DFT results

Task: estimate the HSE06 result for GaBa3O4F (space group I4/mcm).
Answer: calculated band gap 5.69 eV

Q: What does HSE06+D3(BJ) give for C9H5N (space group P-1) (+1.5% biaxial strain in the (001) plane)?
A: The calculated band gap is 3.81 eV.

Task: estimate the rSCAN result for FePSe (space group P21/c).
Answer: calculated band gap 0.43 eV

Q: What does PBEsol0 give for Al2IrCoBe8 (space group P-4m2) ([100] axis strained uniaxially by +0.5%) (remark: doubtful: the k-points may have missed a band edge, or a crossing of bands)?
A: The calculated band gap is 1.34 eV.

Task: estimate the PBEsol result for Co13Ti3 (space group P-6m2).
Answer: calculated band gap 0.00 eV

Task: estimate the WC result for AgK2Br7 (space group I4/mmm).
Answer: calculated band gap 0.64 eV

Task: estimate the HSE06 result for SnPSe (space group Pnna) (-1% equibiaxial strain in (001)).
Answer: calculated band gap 2.01 eV

Task: estimate the DD-RSH-CAM result for AsOF (space group Cc) (under 4 GPa pressure).
Answer: calculated band gap 7.11 eV

Task: estimate the B3PW91 result for C14H8S2 (space group P21/c).
Answer: calculated band gap 3.92 eV
Experiment gives it an optical gap of 3.25 eV (powder, absorption edge in diffuse reflectance).

Task: estimate the PBEsol+SOC result for TiZrN2 (space group P-6m2).
Answer: calculated band gap 0.00 eV

Task: estimate the evGW@r2SCAN result for ZnBa3Se4 (space group R-3c) ([0001] axis strained uniaxially by +0.8%).
Answer: calculated band gap 3.13 eV

Q: What does CAM-B3LYP give for Ga2ScBN4 (space group R3m) (same cell size and shape as ScAl2BN4)?
A: The calculated band gap is 7.25 eV.

Task: estimate the HSE06 result for Al5Ga2As2Sb5 (space group R3m).
Answer: calculated band gap 0.94 eV

Task: estimate the rev-vdW-DF2 result for V4O9 (space group Pnma) ([010] axis strained uniaxially by +1.5%).
Answer: calculated band gap 0.00 eV

Task: estimate the DD-RSH-CAM result for BaPtTeO6 (space group P312).
Answer: calculated band gap 5.42 eV

Q: What does PBEsol give for AlGaBAs2P (space group P1) (ordered P1 structure with 56% unlike-atom pairs) (remark: doubtful: it relaxed to a cell whose proportions differ from the given one's by over 8%)?
A: The calculated band gap is 0.46 eV.